Computed values

[rigid-ion Morse (force field)] rhombohedral barium titanate, under uniaxial strain of +1.5% in the [0001] direction (remark: doubtful): cell volume per atom = 12.9 Å³/atom; vs experiment: unstrained BaTiO3 (R3m): volume = 12.85 Å³/atom (diffraction)